Relaxed structures from a DFT study of As on O's site in HfO2 (Pca21)

They can include metastable forms and reference structures, such as a clean host or a free molecule. Learned potentials proposed many of the starting structures, and made any amorphous part.

A periodic cell (AsHf32O63, charge +7), relaxed in r2SCAN with forces of up to 0.31 eV/Å left:
96
Lattice="10.4923 0 0 5.2462 -10.0601 0 5.2462 0 -10.1175" pbc="T T T"
Hf 10.676 -3.866 -10.112
Hf 13.304 -1.251 -10.074
O 11.917 -5.213 -8.86
O 9.275 -4.987 -8.871
O 14.553 -4.767 -8.879
O 14.377 -9.863 -8.819
O 17.216 -5.281 -8.827
O 11.831 -0.229 -8.836
O 4.893 -0.042 -8.807
O 16.339 -7.785 -8.462
O 6.06 -2.91 -8.456
O 8.592 -2.261 -8.473
O 8.764 -7.886 -8.383
O 13.822 -7.076 -8.385
O 11.308 -7.921 -8.333
O 11.176 -2.882 -8.311
O 13.883 -2.166 -8.276
Hf 15.547 -6.09 -7.634
Hf 10.458 -6.028 -7.608
Hf 7.731 -3.892 -7.605
Hf 12.935 -3.814 -7.583
As 10 -8.867 -7.488
Hf 10.184 -1.253 -7.55
Hf 17.632 -8.871 -7.445
Hf 5.167 -1.596 -7.339
Hf 13.269 -8.582 -7.225
O 8.805 -9.96 -6.671
O 11.301 -9.804 -6.617
O 9.079 -5.042 -6.353
O 11.707 -5.181 -6.31
O 6.454 -5.125 -6.303
O 14.343 -4.853 -6.313
O 9.837 -7.574 -6.201
O 11.423 -0.141 -6.188
O 8.861 -0.01 -6.185
O 14.82 -7.464 -6.095
O 6.885 -2.549 -6.084
O 9.593 -2.402 -5.883
O 17.462 -7.776 -5.751
O 12.323 -2.804 -5.829
O 12.332 -7.753 -5.631
O 4.385 -2.229 -5.646
Hf 7.978 -6.185 -5.033
Hf 13.337 -6.142 -4.997
Hf 5.419 -3.87 -5.015
Hf 10.679 -3.857 -5.011
Hf 13.174 -1.201 -4.984
Hf 8.065 -1.356 -4.865
Hf 15.779 -8.808 -4.801
Hf 10.697 -8.641 -4.625
O 9.328 -9.962 -3.913
O 6.713 -0.084 -3.889
O 6.695 -5.213 -3.788
O 11.946 -5.224 -3.784
O 9.27 -4.886 -3.807
O 14.575 -4.844 -3.774
O 11.958 -0.132 -3.679
O 14.598 -10 -3.639
O 8.947 -7.423 -3.62
O 14.091 -7.365 -3.459
O 6.152 -2.764 -3.406
O 11.276 -2.833 -3.317
O 6.134 -7.811 -3.198
O 8.721 -2.265 -3.196
O 3.371 -2.171 -3.235
O 11.428 -7.795 -3.027
Hf 5.157 -1.186 -2.608
Hf 7.832 -8.868 -2.539
Hf 5.128 -6.16 -2.507
Hf 10.364 -6.136 -2.487
Hf 7.748 -3.876 -2.481
Hf 12.998 -3.836 -2.53
Hf 13.086 -8.923 -2.435
Hf 10.443 -1.247 -2.397
O 9.207 -9.882 -1.337
O 6.489 -5.186 -1.261
O 11.773 -5.249 -1.258
O 3.856 -4.841 -1.269
O 9.148 -4.846 -1.288
O 6.557 -0.236 -1.32
O 14.414 -9.871 -1.116
O 1.35 -0.199 -1.104
O 7.194 -7.825 -0.802
O 4.499 -7.187 -0.824
O 9.749 -7.242 -0.837
O 1.908 -2.835 -0.814
O 4.597 -2.208 -0.835
O 12.447 -7.93 -0.679
O 7.18 -2.865 -0.701
O 9.774 -2.217 -0.708
Hf 5.483 -8.776 -0.206
Hf 10.674 -8.913 -0.082
Hf 13.252 -6.2 -0.079
Hf 2.98 -1.265 -0.117
Hf 8.093 -6.171 -0.026
Hf 10.706 -3.864 -0.044

A periodic cell (AsHf32O63, charge +6, atomic moments summing to 0.9 μB), relaxed in r2SCAN with forces of up to 0.30 eV/Å left:
96
Lattice="10.4923 0 0 5.2462 -10.0601 0 5.2462 0 -10.1175" pbc="T T T"
Hf 13.302 -1.254 -10.087
O 17.192 -5.292 -8.851
O 11.893 -5.225 -8.86
O 9.254 -4.961 -8.886
O 14.543 -4.77 -8.887
O 14.43 -9.863 -8.82
O 11.901 -0.205 -8.838
O 4.771 -0.001 -8.837
O 6.043 -2.916 -8.474
O 11.381 -7.912 -8.402
O 16.37 -7.825 -8.394
O 13.844 -7.08 -8.383
O 8.595 -2.228 -8.439
O 11.185 -2.88 -8.322
O 13.873 -2.186 -8.293
O 8.837 -7.686 -8.229
Hf 15.552 -6.104 -7.642
Hf 10.383 -6.038 -7.583
Hf 7.718 -3.886 -7.64
Hf 12.932 -3.848 -7.594
Hf 10.244 -1.247 -7.555
As 10.174 -8.919 -7.472
Hf 17.763 -8.855 -7.444
Hf 13.306 -8.617 -7.256
Hf 5.151 -1.631 -7.336
O 11.628 -10.055 -6.903
O 8.872 -10.046 -6.597
O 9.085 -4.851 -6.372
O 6.482 -5.182 -6.322
O 11.721 -5.193 -6.327
O 14.352 -4.868 -6.327
O 14.243 -10.008 -6.165
O 11.516 -0.158 -6.224
O 14.819 -7.439 -6.053
O 6.923 -2.628 -6.053
O 9.787 -7.153 -5.864
O 12.343 -2.833 -5.822
O 9.667 -2.301 -5.834
O 12.292 -7.831 -5.667
O 17.502 -7.823 -5.715
O 4.419 -2.261 -5.62
Hf 8.049 -6.177 -5.083
Hf 13.297 -6.169 -5.022
Hf 5.435 -3.923 -5.018
Hf 10.668 -3.86 -5.036
Hf 13.191 -1.215 -5.006
Hf 15.803 -8.874 -4.875
Hf 8.052 -1.304 -4.923
Hf 10.582 -8.547 -4.618
O 9.284 -9.935 -3.9
O 6.654 -0.075 -3.932
O 6.677 -5.25 -3.79
O 11.91 -5.238 -3.798
O 9.248 -4.868 -3.814
O 14.543 -4.857 -3.801
O 14.556 -9.968 -3.658
O 11.917 -0.186 -3.706
O 8.849 -7.396 -3.483
O 13.972 -7.307 -3.391
O 6.086 -2.811 -3.367
O 11.234 -2.865 -3.287
O 6.028 -7.892 -3.166
O 3.346 -2.161 -3.215
O 8.653 -2.233 -3.23
O 11.354 -7.809 -2.998
Hf 5.142 -1.178 -2.622
Hf 7.779 -8.903 -2.543
Hf 13.053 -8.931 -2.463
Hf 5.106 -6.178 -2.531
Hf 10.331 -6.12 -2.478
Hf 7.718 -3.88 -2.507
Hf 12.982 -3.847 -2.547
Hf 10.4 -1.241 -2.435
O 9.195 -9.872 -1.327
O 6.478 -5.2 -1.272
O 11.767 -5.249 -1.273
O 3.856 -4.838 -1.29
O 9.123 -4.842 -1.293
O 6.538 -0.237 -1.329
O 14.398 -9.87 -1.148
O 1.334 -0.225 -1.113
O 7.208 -7.84 -0.81
O 4.51 -7.169 -0.795
O 9.786 -7.204 -0.764
O 1.931 -2.865 -0.788
O 4.602 -2.2 -0.82
O 12.466 -7.942 -0.656
O 7.177 -2.874 -0.708
O 9.774 -2.217 -0.731
Hf 5.48 -8.775 -0.237
Hf 10.682 -8.904 -0.065
Hf 13.255 -6.193 -0.087
Hf 10.693 -3.871 -0.062
Hf 2.983 -1.276 -0.112
Hf 8.078 -6.178 -0.021
Hf 5.434 -3.88 -0.008

A periodic cell (AsHf32O63, charge +1), relaxed in r2SCAN with forces of up to 0.34 eV/Å left:
96
Lattice="10.4923 0 0 5.2462 -10.0601 0 5.2462 0 -10.1175" pbc="T T T"
Hf 13.264 -6.242 -10.1
O 19.721 -9.921 -8.965
O 9.181 -4.736 -8.896
O 6.676 -0.157 -8.91
O 11.878 -0.249 -8.869
O 14.564 -9.895 -8.85
O 17.153 -5.268 -8.837
O 11.927 -5.156 -8.83
O 14.541 -4.882 -8.836
O 16.48 -7.891 -8.315
O 13.711 -7.269 -8.289
O 5.917 -2.845 -8.325
O 13.814 -2.162 -8.331
O 8.756 -7.279 -8.199
O 11.147 -2.945 -8.236
O 8.547 -2.122 -8.25
As 10.609 -7.936 -8.074
Hf 18.127 -8.962 -7.581
Hf 15.562 -6.214 -7.569
Hf 7.606 -3.805 -7.595
Hf 13.016 -3.814 -7.556
Hf 10.343 -1.221 -7.576
Hf 5.084 -1.123 -7.619
Hf 13.074 -9.042 -7.524
Hf 10.32 -5.642 -7.464
O 9.082 -9.883 -6.352
O 14.39 -9.907 -6.317
O 6.429 -5.214 -6.33
O 14.331 -4.857 -6.312
O 6.535 -0.28 -6.33
O 11.718 -0.178 -6.348
O 11.759 -5.104 -6.225
O 9.005 -4.688 -6.249
O 7.188 -7.89 -5.783
O 15.051 -7.214 -5.78
O 7.142 -2.866 -5.76
O 12.42 -2.805 -5.762
O 4.543 -2.182 -5.825
O 12.498 -7.944 -5.732
O 9.821 -2.135 -5.712
O 9.827 -7.007 -5.595
Hf 10.684 -8.81 -5.153
Hf 13.326 -1.163 -5.054
Hf 15.933 -8.887 -5.044
Hf 8.041 -6.2 -5.027
Hf 13.299 -6.21 -5.029
Hf 5.415 -3.845 -5.046
Hf 8.027 -1.2 -5.039
Hf 10.686 -3.78 -4.933
O 14.52 -9.872 -3.828
O 9.305 -9.84 -3.829
O 6.66 -5.219 -3.781
O 11.934 -5.207 -3.751
O 14.542 -4.845 -3.789
O 6.648 -0.18 -3.815
O 11.913 -0.193 -3.835
O 9.291 -4.82 -3.744
O 11.202 -7.88 -3.261
O 13.836 -7.202 -3.259
O 3.354 -2.167 -3.252
O 8.582 -2.199 -3.251
O 5.956 -7.924 -3.233
O 8.551 -7.18 -3.2
O 5.963 -2.855 -3.237
O 11.238 -2.86 -3.189
Hf 7.742 -8.908 -2.56
Hf 12.924 -8.877 -2.575
Hf 10.307 -1.185 -2.576
Hf 5.094 -1.149 -2.56
Hf 5.088 -6.217 -2.539
Hf 10.319 -6.213 -2.525
Hf 7.704 -3.884 -2.515
Hf 12.985 -3.858 -2.502
O 14.319 -9.919 -1.357
O 9.102 -9.873 -1.275
O 3.856 -4.866 -1.272
O 1.272 -0.294 -1.348
O 6.47 -0.191 -1.284
O 6.456 -5.25 -1.249
O 11.72 -5.245 -1.249
O 9.075 -4.859 -1.234
O 4.488 -7.241 -0.791
O 7.136 -7.924 -0.746
O 12.413 -7.901 -0.711
O 9.773 -7.216 -0.698
O 1.949 -2.908 -0.667
O 7.156 -2.882 -0.711
O 4.554 -2.171 -0.72
O 9.793 -2.189 -0.744
Hf 5.389 -8.981 -0.258
Hf 10.667 -8.903 -0.017
Hf 13.281 -6.19 -0.039
Hf 10.65 -3.877 -0.008
Hf 5.433 -3.847 -0.031
Hf 2.808 -1.19 -0.011
Hf 8.039 -1.189 -0.042

A periodic cell (AsHf32O63, charge +3), relaxed in r2SCAN with forces of up to 0.24 eV/Å left:
96
Lattice="10.4923 0 0 5.2462 -10.0601 0 5.2462 0 -10.1175" pbc="T T T"
O 11.896 -9.97 -8.876
O 9.194 -4.79 -8.863
O 14.504 -4.83 -8.853
O 14.6 -9.891 -8.825
O 19.879 -9.736 -8.826
O 11.853 -5.264 -8.817
O 17.135 -5.247 -8.85
O 11.952 -0.203 -8.849
O 16.48 -7.857 -8.304
O 13.751 -7.232 -8.32
O 11.18 -2.917 -8.299
O 5.94 -2.833 -8.337
O 8.534 -2.107 -8.26
O 13.827 -2.108 -8.321
O 8.786 -7.287 -8.164
As 10.404 -8.391 -8.133
Hf 15.545 -6.181 -7.579
Hf 7.631 -3.811 -7.609
Hf 12.977 -3.825 -7.583
Hf 10.346 -1.231 -7.562
Hf 13.155 -8.966 -7.484
Hf 18.033 -8.927 -7.48
Hf 5.086 -1.247 -7.489
Hf 10.27 -5.811 -7.446
O 9.04 -9.904 -6.307
O 14.386 -9.909 -6.271
O 6.463 -5.229 -6.336
O 11.735 -5.126 -6.273
O 14.329 -4.847 -6.324
O 9.077 -4.709 -6.31
O 6.54 -0.26 -6.312
O 11.665 -0.164 -6.315
O 12.424 -7.874 -5.835
O 15.023 -7.229 -5.806
O 7.145 -2.879 -5.782
O 12.416 -2.808 -5.804
O 4.546 -2.2 -5.781
O 7.151 -7.886 -5.706
O 9.827 -7.058 -5.719
O 9.806 -2.16 -5.736
Hf 10.683 -8.859 -5.116
Hf 15.889 -8.883 -4.981
Hf 8.05 -6.195 -5.027
Hf 13.292 -6.196 -5.035
Hf 5.427 -3.884 -5.037
Hf 10.697 -3.796 -4.968
Hf 8.031 -1.217 -5.027
Hf 13.29 -1.177 -5.022
O 9.317 -9.861 -3.808
O 14.513 -9.895 -3.783
O 6.651 -5.247 -3.79
O 11.93 -5.202 -3.773
O 9.284 -4.835 -3.788
O 14.531 -4.842 -3.794
O 6.654 -0.18 -3.806
O 11.916 -0.185 -3.823
O 11.218 -7.875 -3.294
O 8.582 -7.195 -3.256
O 13.846 -7.221 -3.29
O 5.971 -2.868 -3.247
O 11.241 -2.858 -3.216
O 3.353 -2.162 -3.241
O 8.587 -2.209 -3.241
O 5.923 -7.966 -3.118
Hf 7.789 -8.916 -2.583
Hf 12.927 -8.883 -2.556
Hf 10.313 -1.21 -2.556
Hf 5.075 -6.193 -2.539
Hf 10.337 -6.211 -2.541
Hf 7.702 -3.893 -2.531
Hf 12.982 -3.846 -2.508
Hf 5.103 -1.168 -2.543
O 9.117 -9.859 -1.256
O 14.326 -9.911 -1.301
O 6.465 -5.224 -1.255
O 11.731 -5.235 -1.266
O 3.853 -4.841 -1.268
O 9.097 -4.841 -1.264
O 1.313 -0.311 -1.346
O 6.476 -0.196 -1.268
O 7.185 -7.88 -0.781
O 4.485 -7.18 -0.775
O 12.42 -7.887 -0.72
O 9.795 -7.199 -0.717
O 1.944 -2.891 -0.666
O 7.152 -2.87 -0.715
O 4.535 -2.167 -0.707
O 9.789 -2.172 -0.722
Hf 5.466 -8.891 -0.44
Hf 13.251 -6.166 -0.056
Hf 10.683 -8.89 -0.012
Hf 8.049 -6.206 -0.009
Hf 5.411 -3.864 -0.023
Hf 10.663 -3.868 -0.026
Hf 2.83 -1.177 0.001
Hf 8.018 -1.227 -0.044

A periodic cell (AsHf32O63, charge +3), relaxed in r2SCAN with forces of up to 0.25 eV/Å left:
96
Lattice="10.4923 0 0 5.2462 -10.0601 0 5.2462 0 -10.1175" pbc="T T T"
Hf 8.053 -1.166 -10.099
O 11.916 -9.979 -8.876
O 11.892 -5.208 -8.873
O 17.135 -5.237 -8.854
O 14.52 -4.827 -8.862
O 9.173 -4.718 -8.922
O 11.928 -0.223 -8.857
O 14.596 -9.888 -8.828
O 19.873 -9.638 -8.819
O 16.454 -7.869 -8.326
O 13.751 -7.228 -8.336
O 11.167 -2.938 -8.291
O 5.936 -2.803 -8.339
O 13.826 -2.087 -8.337
O 8.522 -2.094 -8.248
O 8.682 -7.234 -8.12
As 10.304 -8.218 -7.632
Hf 15.544 -6.186 -7.588
Hf 10.317 -5.686 -7.574
Hf 7.617 -3.799 -7.602
Hf 13.007 -3.803 -7.589
Hf 10.341 -1.23 -7.569
Hf 13.139 -8.963 -7.502
Hf 18.013 -8.946 -7.508
Hf 5.072 -1.187 -7.509
O 8.97 -9.98 -6.271
O 14.371 -9.914 -6.278
O 6.448 -5.23 -6.345
O 11.744 -5.119 -6.3
O 14.322 -4.861 -6.331
O 9.066 -4.724 -6.323
O 6.548 -0.318 -6.289
O 11.639 -0.163 -6.312
O 9.897 -7.123 -5.919
O 12.418 -7.908 -5.835
O 15.013 -7.241 -5.819
O 7.16 -2.904 -5.753
O 12.413 -2.817 -5.818
O 4.546 -2.218 -5.802
O 7.152 -7.88 -5.74
O 9.809 -2.168 -5.744
Hf 8.039 -6.184 -5.079
Hf 10.706 -8.968 -5.045
Hf 15.893 -8.882 -4.991
Hf 13.295 -6.216 -5.048
Hf 5.42 -3.883 -5.043
Hf 10.697 -3.805 -4.986
Hf 8.053 -1.234 -5.032
Hf 13.271 -1.215 -4.993
O 9.319 -9.896 -3.774
O 14.523 -9.897 -3.778
O 6.677 -5.264 -3.814
O 11.931 -5.217 -3.788
O 9.3 -4.864 -3.814
O 14.544 -4.871 -3.8
O 6.667 -0.199 -3.793
O 11.922 -0.181 -3.8
O 11.239 -7.88 -3.309
O 8.627 -7.234 -3.347
O 13.858 -7.23 -3.273
O 5.953 -7.933 -3.167
O 5.968 -2.887 -3.235
O 11.25 -2.854 -3.237
O 3.368 -2.199 -3.233
O 8.603 -2.214 -3.237
Hf 7.768 -8.896 -2.561
Hf 10.346 -6.216 -2.55
Hf 7.713 -3.897 -2.552
Hf 12.944 -8.886 -2.542
Hf 5.091 -6.211 -2.526
Hf 12.981 -3.871 -2.513
Hf 5.098 -1.194 -2.516
Hf 10.326 -1.203 -2.55
O 14.351 -9.884 -1.278
O 6.481 -5.219 -1.282
O 11.732 -5.235 -1.27
O 3.859 -4.86 -1.284
O 9.108 -4.84 -1.284
O 1.269 -0.264 -1.316
O 6.478 -0.187 -1.271
O 9.094 -9.867 -1.245
O 9.78 -7.217 -0.758
O 7.153 -7.878 -0.747
O 12.42 -7.883 -0.724
O 4.532 -7.189 -0.682
O 1.943 -2.877 -0.687
O 7.163 -2.849 -0.735
O 4.537 -2.152 -0.694
O 9.796 -2.16 -0.719
Hf 5.444 -8.944 -0.269
Hf 5.428 -3.836 -0.069
Hf 10.671 -8.897 -0.02
Hf 8.058 -6.203 -0.024
Hf 13.257 -6.172 -0.048
Hf 10.671 -3.858 -0.026
Hf 8.028 -1.205 -0.044

A periodic cell (AsHf32O63, charge +5), relaxed in r2SCAN with forces of up to 0.19 eV/Å left:
96
Lattice="10.4923 0 0 5.2462 -10.0601 0 5.2462 0 -10.1175" pbc="T T T"
Hf 13.293 -1.249 -10.108
O 11.87 -5.243 -8.868
O 9.25 -4.867 -8.883
O 14.536 -4.783 -8.886
O 9.876 -9.964 -8.792
O 14.483 -9.857 -8.818
O 17.174 -5.271 -8.85
O 11.957 -0.189 -8.846
O 11.425 -7.922 -8.459
O 6.015 -2.911 -8.454
O 16.4 -7.861 -8.355
O 13.876 -7.085 -8.397
O 8.591 -2.188 -8.404
O 8.734 -7.39 -8.25
O 11.194 -2.876 -8.33
O 13.852 -2.23 -8.339
Hf 15.577 -6.12 -7.648
Hf 10.3 -6.047 -7.588
Hf 12.915 -3.895 -7.602
Hf 7.706 -3.85 -7.641
Hf 17.926 -8.84 -7.471
Hf 10.292 -1.238 -7.547
As 10.424 -8.968 -7.373
Hf 5.045 -1.638 -7.356
Hf 13.376 -8.636 -7.296
O 6.545 -0.136 -7.19
O 3.584 -0.134 -6.535
O 9.075 -4.782 -6.374
O 6.481 -5.201 -6.318
O 11.721 -5.221 -6.338
O 14.349 -4.896 -6.332
O 14.287 -10.001 -6.165
O 11.545 -0.148 -6.248
O 14.83 -7.439 -6.04
O 6.957 -2.672 -5.995
O 12.344 -2.86 -5.835
O 9.711 -2.271 -5.803
O 7.069 -7.85 -5.724
O 12.28 -7.892 -5.713
O 9.793 -6.987 -5.737
O 4.426 -2.306 -5.613
Hf 8.038 -6.154 -5.085
Hf 13.274 -6.194 -5.041
Hf 5.436 -3.943 -5.009
Hf 10.668 -3.882 -5.044
Hf 13.177 -1.231 -5.016
Hf 15.84 -8.898 -4.918
Hf 8.064 -1.298 -4.935
Hf 10.501 -8.499 -4.623
O 6.621 -0.081 -3.983
O 9.253 -9.921 -3.881
O 6.661 -5.252 -3.778
O 11.898 -5.247 -3.8
O 14.523 -4.872 -3.807
O 9.23 -4.843 -3.799
O 14.55 -9.948 -3.674
O 11.897 -0.203 -3.704
O 8.816 -7.384 -3.438
O 13.931 -7.293 -3.374
O 11.225 -2.876 -3.276
O 6.057 -2.829 -3.337
O 6.012 -7.895 -3.189
O 3.344 -2.174 -3.199
O 8.629 -2.208 -3.217
O 11.334 -7.812 -3.003
Hf 5.121 -1.174 -2.629
Hf 7.76 -8.911 -2.538
Hf 13.035 -8.935 -2.493
Hf 5.091 -6.187 -2.534
Hf 10.327 -6.112 -2.471
Hf 7.705 -3.879 -2.508
Hf 12.976 -3.863 -2.533
Hf 10.389 -1.237 -2.445
O 9.185 -9.867 -1.313
O 6.474 -5.204 -1.276
O 11.757 -5.249 -1.263
O 3.852 -4.853 -1.28
O 9.111 -4.844 -1.285
O 6.531 -0.238 -1.346
O 14.391 -9.871 -1.165
O 1.321 -0.23 -1.096
O 7.201 -7.842 -0.823
O 4.521 -7.171 -0.787
O 1.941 -2.87 -0.762
O 4.599 -2.19 -0.804
O 12.476 -7.947 -0.66
O 9.799 -7.198 -0.744
O 7.173 -2.873 -0.717
O 9.782 -2.211 -0.73
Hf 5.464 -8.78 -0.22
Hf 10.701 -8.897 -0.053
Hf 10.69 -3.874 -0.056
Hf 2.983 -1.272 -0.092
Hf 8.069 -6.186 -0.025
Hf 13.274 -6.222 -0.02
Hf 5.431 -3.882 -0.017

A periodic cell (AsHf64O127, charge +5), relaxed in r2SCAN:
192
Lattice="0 10.0601 10.1175 0 10.0601 -10.1175 -10.4923 10.0601 0" pbc="T T T"
O -0.607 10.176 -8.772
O -3.837 14.892 -8.833
O -6.467 15.29 -8.847
O -7.176 17.952 -8.352
O -1.747 12.773 -8.26
Hf -5.453 13.955 -7.569
Hf -8.026 16.227 -7.615
Hf -3.002 11.299 -7.463
Hf -0.19 8.426 -7.313
As -0.036 11.173 -7.348
O -9.178 20 -7.151
O -1.649 9.907 -6.51
O -4.036 14.913 -6.308
O -6.68 15.293 -6.314
O -6.632 20.192 -6.189
O -8.794 17.465 -5.969
O -5.954 12.939 -5.782
O -3.352 17.282 -5.767
O -6.019 17.863 -5.79
O -3.336 12.263 -5.712
O -0.701 13.158 -5.72
O -8.719 22.307 -5.689
O -0.822 7.761 -5.574
Hf -7.69 13.902 -5.057
Hf -2.474 14.015 -5.063
Hf -2.581 8.836 -5.001
Hf -5.156 11.272 -4.987
Hf -10.321 16.155 -4.991
Hf -5.077 16.252 -5.03
Hf -7.673 18.854 -4.935
Hf -0.032 11.639 -4.582
O -9.13 20.067 -3.99
O -1.233 5.226 -3.774
O -3.883 9.884 -3.762
O -6.473 10.246 -3.765
O -1.272 10.211 -3.845
O -9.083 14.885 -3.779
O -3.832 14.893 -3.758
O -6.47 15.281 -3.782
O -1.262 15.313 -3.784
O -3.823 19.935 -3.771
O -9.108 24.961 -3.782
O -6.438 20.27 -3.724
O -1.71 12.768 -3.401
O -7.13 12.892 -3.282
O -9.732 17.293 -3.289
O -7.114 22.939 -3.313
O -1.955 7.901 -3.178
O -4.502 12.265 -3.221
O -4.538 17.267 -3.244
O -7.152 17.929 -3.227
O -1.899 17.966 -3.224
O -9.686 22.395 -2.979
Hf -0.187 3.877 -2.537
Hf -2.813 6.207 -2.503
Hf -5.404 8.894 -2.54
Hf -0.195 8.869 -2.55
Hf -7.998 11.245 -2.523
Hf -2.823 11.22 -2.507
Hf -5.411 13.937 -2.503
Hf -8.046 16.248 -2.487
Hf -2.809 16.289 -2.523
Hf -5.371 18.944 -2.472
Hf -7.96 21.267 -2.493
Hf -0.203 14.039 -2.445
O -1.424 5.238 -1.259
O -4.022 9.872 -1.255
O -1.388 10.271 -1.293
O -9.298 14.937 -1.265
O -6.65 15.301 -1.266
O -1.429 15.284 -1.254
O -9.25 19.916 -1.346
O -9.26 24.951 -1.251
O -6.618 10.249 -1.244
O -4.033 14.929 -1.246
O -4 19.928 -1.237
O -6.619 20.311 -1.225
O -0.735 2.926 -0.75
O -8.567 12.297 -0.781
O -3.345 7.199 -0.688
O -5.937 7.868 -0.736
O -0.707 7.915 -0.734
O -3.338 12.242 -0.733
O -5.963 12.932 -0.731
O -0.717 12.939 -0.696
O -8.574 17.27 -0.697
O -3.335 17.299 -0.73
O -0.707 17.922 -0.734
O -5.956 17.955 -0.708
O -3.315 22.306 -0.704
O -5.94 22.96 -0.723
O -8.559 27.303 -0.74
O -8.521 22.241 -0.649
Hf -10.296 11.36 -0.214
Hf -2.482 3.891 -0.014
Hf -5.058 6.171 0.01
Hf -7.568 8.784 -0.041
Hf -2.455 8.913 -0.001
Hf -5.084 11.252 0.012
Hf -2.454 13.898 0.041
Hf -7.691 13.98 -0.029
Hf -10.33 16.314 0
Hf -5.08 16.29 0.005
Hf -2.427 18.88 0.02
Hf -7.693 18.959 0.023
Hf -10.308 21.291 -0.014
Hf -5.055 21.287 0.012
Hf -7.689 23.942 0.026
Hf -10.318 26.29 -0.017
O -1.264 5.238 1.25
O -3.887 9.865 1.273
O -6.562 10.293 1.329
O -1.234 10.269 1.254
O -9.111 14.912 1.272
O -3.855 14.906 1.27
O -1.205 15.259 1.269
O -6.47 15.364 1.259
O -9.09 19.932 1.253
O -3.702 19.971 1.29
O -6.412 20.309 1.295
O -9.077 24.933 1.27
O -9.548 12.219 1.685
O -7.109 13.045 1.714
O -9.718 27.289 1.679
O -4.582 7.198 1.82
O -1.935 7.917 1.808
O -4.563 12.248 1.793
O -1.947 12.924 1.848
O -9.811 17.26 1.836
O -4.518 17.297 1.792
O -1.851 17.867 1.785
O -7.186 17.976 1.833
O -9.809 22.281 1.818
O -4.553 22.343 1.808
O -7.166 22.986 1.844
Hf -0.2 4.082 2.544
Hf -2.84 6.275 2.529
Hf -0.189 8.918 2.538
Hf -2.83 11.229 2.542
Hf -0.18 13.89 2.546
Hf -5.398 13.984 2.478
Hf -2.832 16.219 2.54
Hf -8.043 16.296 2.548
Hf -8.062 21.298 2.548
Hf -5.439 8.867 2.561
Hf -5.453 18.926 2.576
Hf -7.592 11.523 2.847
O -1.411 5.32 3.758
O -4.06 9.864 3.815
O -1.443 10.273 3.811
O -9.277 14.945 3.806
O -4.063 14.886 3.811
O -6.655 15.231 3.803
O -1.428 15.273 3.804
O -9.318 19.942 3.821
O -4.182 20.004 3.847
O -6.729 20.314 3.829
O -9.266 24.991 3.798
O -6.174 12.685 4.092
O -3.402 12.253 4.347
O -3.399 17.265 4.292
O -5.995 17.929 4.345
O -0.711 7.921 4.36
O -0.714 12.929 4.38
O -8.584 17.267 4.362
O -8.601 22.302 4.365
Hf -2.441 8.893 5.08
Hf -5.044 11.192 5.12
Hf -2.47 13.9 5.076
Hf -7.726 13.967 5.107
Hf -10.326 16.32 5.086
Hf -5.098 16.26 5.077
Hf -7.728 18.954 5.082
Hf -10.341 21.299 5.097
O -3.852 14.901 6.337
O -6.477 15.256 6.323
O -1.209 10.252 6.373
O -9.079 19.927 6.396
O -4.537 17.276 6.846
O -4.523 12.233 6.873
O -1.919 12.92 6.876
O -9.785 17.258 6.89
O -7.154 17.947 6.89
O -9.798 22.268 6.949
Hf -0.162 8.868 7.624
Hf -2.782 11.239 7.614
Hf -5.412 13.909 7.61
Hf -8.022 16.266 7.599
O -1.383 10.275 8.938
O -4.021 14.885 8.87
O -6.641 15.265 8.856
O -9.219 19.898 9.029
